Calculated properties

* monoclinic ZrO2 [P21/c]: rigid-ion Morse (force field) cell volume per atom 11.8 Å³ per atom; vs lab value: volume = 11.88 Å³/atom (diffraction)
* Ta2NbVC3 [R3m], at 5 GPa: GGA-PBEsol cell volume per atom 11.4 Å³ per atom
* wurtzite CdTe, -2% biaxial strain in the (0001) plane: GGA-PBEsol cell volume per atom 33.1 Å³ per atom; vs lab value: unstrained CdTe (F-43m): volume = 34.01 Å³/atom (diffraction)
* V6AlSiC4 [P-6m2]: GGA-PBE cell volume per atom 10.8 Å³ per atom